Crystal, Space group, Case, Theory, Remark, Result, measured
orthorhombic ZnHg2Te3, "I212121, #24", -, DFT-HSE06, doubtful: it includes the strain energy of another functional's geometry, enthalpy of mixing ΔH_mix from the P6422 end members ZnTe and HgTe 10.34 meV atom⁻¹, -
cubic MgYPdAu, "F-43m, #216", -, LAK, -, N(E) within ~0.2 eV of EF 0.581 states/eV per atom; mean carrier speed at the Fermi energy 6.732 10⁵ m/s, -
orthorhombic CsNO3 (cesium nitrate), "Pmmn, #59", "+2% (100) biaxial strain, out-of-plane dimension fixed", HSE06+BSE, -, binding energy E_bind of the lowest momentum-direct exciton 4.208 eV, -
monoclinic Ca2FeCo3Si2P2, "C2, #5", under biaxial strain of -2.4% in the (001) plane, DFT-r2SCAN, without LO-TO splitting, top zone-centre optical mode 431 cm^-1, -
rhombohedral CuSiO3 (copper metasilicate), "R-3, #148", -, PBEsol+SOC, -, N(E) within ~0.2 eV of EF 0.538 states/eV per atom; maximum local spin moment 0.617 μB; highest atom-resolved orbital moment mL in absolute value 0.082 μB, -
CsRbCaCl4, I4mm, +1.2% biaxial strain in the (001) plane, DFT-r2SCAN, -, elastic strain energy 1.392 meV atom⁻¹; average in-plane stress (tensile positive) 0.520 GPa, -
tetragonal NbRh4Al5, "P4/mmm, #123", constrained to the NbNi4Al5 lattice, DFT-PBEsol, -, N(E) within ~0.2 eV of EF 0.279 states/eV per atom, -
trigonal YAgSe2, "P-3m1, #164", -, PET-OMAD-S+D3(BJ) (machine-learned potential), -, c44 22.51 GPa; Poisson's ratio from the Hill-averaged bulk and shear moduli 0.334; longitudinal sound velocity vl (polycrystalline) 3.949 km s⁻¹; vt (polycrystal) 1.973 km s⁻¹; Debye temperature (elastic) 235.2 K, -
cubic boron arsenide, -, -, DFT-PBEsol, -, atomic volume 13.6 Å3/atom, volume 13.63 Å³/atom (diffraction)
triclinic MnTiF6 (manganese hexafluorotitanate), "P-1, #2", -, MS1, -, maximum local spin moment 4.592 μB, -
tetragonal Co2NbSi2, "I4/mmm, #139", -, SevenNet-l3i5 (machine-learned potential), without LO-TO splitting, top zone-centre optical mode 564 cm^-1, -
BiN2F5, Immm, -, evGW0@r2SCAN, -, theoretical Eg 6.98 eV, -